Calculated properties

## In20 Nb7 Zr1 in Pmm2, No. 25, (011) face
RPBE results
non-dissociative N2 adsorption energy with the RPBE functional: -1.29 eV

## In4 S9 Sb2 in P-3c1, No. 165
DFT-r2SCAN results
bulk elastic modulus: 76 GPa

## Cu1 Er3 Pd1 in R3, No. 146, (0001) face
DFT-r2SCAN results
γ_surf: 1.13 J m-2

## CuInTe2 in I-42d, (102) surface
DFT-r2SCAN results
γ_surf: 0.38 J m-2

## Ac4 Al3 Cr1 O12 in P4/mmm, No. 123
DFT-r2SCAN results
bulk elastic modulus: 201 GPa

## Ca2 Se5 Y2 in P-3m1, No. 164
r2SCAN+rVV10 results
heat of formation: -2.21 eV atom⁻¹

## Hf1 N12 Y10 in I4mm, No. 107
DFT-r2SCAN results
heat of formation: -1.85 eV atom⁻¹

## Na4Al3HSi3O12 in P-43n, (110) surface
DFT-r2SCAN results
IP: 4.67 eV

## Ga1 Na1 P2 Sn1 in R3m, No. 160, (10-11) face
r2SCAN+rVV10 results
remark: may be polar
γ_surf: 0.79 J m-2

## Mo1 O3 in Cc, No. 9
DD-r2SCANH with spin-orbit coupling results
theoretical electronic band gap: 4.67 eV
measured: Mo1 O3 (orthorhombic alpha-Mo1 O3, Pnma): band gap = 3.2 eV

## Ca1 S4 Y2 in Fd-3m, No. 227
DFT-HSE06 results
theoretical direct band gap: 3.53 eV

## Cu3Ta2O8 in P-1, (010) surface
DFT-PBEsol results
γ_surf: 0.60 J m-2

## LuAg3Sb2S6 in R-3
r2SCAN+rVV10 results
elastic shear modulus: 10 GPa
elastic modulus (E): 27 GPa

## B2 Ga1 Ir1 O6 in R-3, No. 148
DFT-HSE06 results
theoretical electronic band gap: 4.35 eV

## B2 O4 Pb1 in P21/c, No. 14
DFT-r2SCAN results
magnetization M: 0.00 μ_B/atom

## Ge2 Mo4 Y1 in Pnnm, No. 58
DFT-PBEsol results
magnetization M: 0.00 μ_B/atom